First-principles data

compound	space group	functional	remark	average volume per atom [Å3/atom]	lab value
Al2Ni	P-3m1	EAM (force field)	-	13	-
Li2TaNbO6	R3, No. 146	DFT (PBE)	-	12	-
CaFe2PAs	I4mm, No. 107	DFT (PBEsol)	-	15	-
PtSeS	P2_1/c, No. 14	MACE-MPA-0 (machine-learned potential)	doubtful: it relaxed to a cell whose proportions differ from the given one's by over 8%	25	-
Li2Ag2Sn2SbAs3	Fmm2, No. 42	DFT (PBE)	-	25	-
SnPb2CGe2	I-4m2, No. 119	DFT (PBEsol)	-	26	-
Ca6SnGeO2	Fm-3m, No. 225	DFT (PBEsol)	-	21	-
Rb2PdC2	P-3m1, No. 164	PET-OMAD-S (machine-learned potential)	-	26	volume = 26.30 Å³/atom (diffraction)
TaNbC2	P-6m2, No. 187	DFT (PBEsol)	-	13	-
SnTiO4	I41md	DFT (PBE)	-	12	-
HgZnS2	R3m, No. 160	PET-OMAD-S (machine-learned potential)	-	22	-
ScHf2ZrN	Cmcm, No. 63	PET-OMat-S (machine-learned potential)	-	19	-
CdSnGe2O7	C2, No. 5	MACE-MPA-0 (machine-learned potential)	-	13	-
litharge (PbO)	-	rev-vdW-DF2	-	21	volume = 19.63 Å³/atom (78 K, diffraction)
Mo2WC3	R32, No. 155	optB86b-vdW	-	10	-
BaSr3Zr4O12	Im-3m, No. 229	SevenNet-0+D3(BJ) (machine-learned potential)	-	15	-
Na3TaNb2O9	P-3m1, No. 164	MACE-MPA-0 (machine-learned potential)	-	13	-
Li2CuVS4	P-42m, No. 111	LAK	-	24	-
SnGeTe2	P4/mmm	PET-MAD-S 1.6 (machine-learned potential)	-	30	-
orthorhombic FeSe2	-	r2SCAN meta-GGA	doubtful	16	volume = 16.52 Å³/atom (198 K, diffraction)
B4Sb3P	P-43m	DFT-LDA	-	16	-
half-Heusler LiCdAs	-	DFT (PBE)	-	21	-
Si2SbAs3O14	P3	SevenNet-0 (machine-learned potential)	-	14	-
B2 AuZn	-	RPBE	-	17	volume = 15.48 Å³/atom (diffraction)